DFT results

Calculations on trigonal ordered Ga0.5Al0.5Sb (P3m1, #156) with PBE0 yield a theoretical bandgap of 1.5 eV.
Calculations on orthorhombic CrSb2 (chromium diantimonide) (Fdd2, #43) (+3% biaxial strain in the (010) plane, other dimensions held) with DFT (r2SCAN) yield a theoretical bandgap of 0.0 eV. Experiment gives unstrained CrSb2 (Pnnm) a band gap of 0.1 eV (single crystal, activated resistivity).
Calculations on monoclinic TiSi2O6 (C2, #5) with DFT (LDA) yield a theoretical bandgap of 4.1 eV.
Calculations on cubic antiperovskite Ba3NBi with DFT (LDA) yield a theoretical bandgap of 0.0 eV.